First-principles data

Compound & Space group & Case & measured & Theory & Remark & Volume [Å³ per atom] \\
\hline
Heusler TiAlRu2 & Fm-3m & - & - & MACE-MPA-0 (machine-learned potential) & - & 14.3 \\
ZrTiO4 & I-4m2 & - & - & MACE-MPA-0+D3(BJ) (machine-learned potential) & - & 13.2 \\
InLi₂Ni & F4̄3m & biaxial ε∥ = +2.4%, (111) plane & - & LDA & - & 14.3 \\
half-Heusler BiNiSc & - & - & - & PW91 & - & 20.4 \\
orthorhombic tridymite (silica) & C222₁ & - & volume = 15.08 Å³/atom (diffraction) & Tersoff (force field) & - & 15.7 \\
HfS₄Zr & P4/nbm & - & - & PET-MAD-S 1.6 (machine-learned potential) & - & 20.7 \\
CoGePt₅Si₅ & Pm & - & - & PBE & - & 14.5 \\
CaFeO₄Pb₂ & Pmmm & - & - & PBEsol & - & 15.3 \\
zinc-blende GeSi & F4̄3m & - & - & GFN1-xTB (tight binding) & - & 23.1 \\
Mg2SnGeO6 & R3 & +1% uniaxial strain along [11-20] & - & rigid-ion Morse (force field) & - & 10.7 \\
Be₄O₇Te & F4̄3m & at 12 GPa & Be4O7Te (F-43m) at ambient pressure: volume = 9.06 Å³/atom (diffraction) & PBEsol & - & 8.7 \\
alpha-beryllium chloride & Ibam & +4.5% [001] uniaxial strain & unstrained BeCl2 (Ibam): volume = 22.58 Å³/atom (diffraction) & PET-OMAD-S+D3(BJ) (machine-learned potential) & - & 21.4 \\
CoNiO₂ & R3̄m & +1.5% [0001] uniaxial strain & - & PBEsol & - & 8.8 \\
2H-barium manganite & P6₃/mmc & at 1.5 GPa & BaMnO3 (P63/mmc) at ambient pressure: volume = 13.54 Å³/atom (diffraction) & PBEsol & not the ground state & 13.3 \\
Ga₂Mg₄O₇ & P6₃/mmc & at 16 GPa & - & PBEsol & - & 10.3 \\
HfNbO₆Ti & P3m1 & - & - & MACE-MPA-0 (machine-learned potential) & - & 10.4 \\
NbNi9Zn2 & P4/mmm & - & - & PET-OMat-S (machine-learned potential) & - & 11.7 \\
potassium iodide & Fm3̄m & at 4 GPa & KI (Fm-3m) at ambient pressure: volume = 44.09 Å³/atom (diffraction) & PET-MAD-S 1.6 (machine-learned potential) & - & 36.2 \\
half-Heusler BiNiY & - & - & - & PBEsol & - & 21.7 \\
ZrSe2 & P21/c & - & - & PBE+D3(BJ) & - & 22.5 \\
BaO₆PbTi₂ & I4mm & biaxial ε∥ = -1%, (110) plane & - & PBEsol & doubtful: it relaxed to a cell whose proportions differ from the given one's by over 8% & 12.6 \\
O₆SnSr₂Ti & Fm3̄m & - & - & r2SCAN & - & 12.7 \\
Al₄As₄GaP & R3m & biaxial ε∥ = -1%, (0001) plane & - & PET-OMat-S+D3(BJ) (machine-learned potential) & - & 21.9 \\
As₂CuP₂Pd₅ & Fmm2 & biaxial ε∥ = +2.4%, (010) plane & - & PBEsol & - & 17.6 \\
SSeW & P3̄m1 & - & - & SevenNet-0+D3(BJ) (machine-learned potential) & - & 18.8 \\
cubic perovskite barium bismuthate & - & - & BaBiO3 (C2/m): volume = 16.51 Å³/atom (diffraction) & PBEsol & - & 16.5 \\
cobalt monogermanide & P6₃/mmc & - & - & PBEsol & - & 13.3 \\
Sn & Imma & - & Sn (I41/amd): volume = 27.05 Å³/atom (diffraction) & PBE & - & 28.4 \\
HfNb₂O₉Pb₃ & Cmmm & biaxial ε∥ = -1%, (001) plane & - & WC & - & 13.4 \\
AlInN₄Y₂ & P4̄m2 & +0.5% [100] uniaxial strain & - & PBE & - & 15.2 \\
MgO₂Zn & Pmmn & +2.4% [001] uniaxial strain & - & PBE & - & 10.0 \\
InN₆Sc₅ & C2/m & biaxial ε∥ = +1%, (001) plane & - & PBEsol & - & 11.5 \\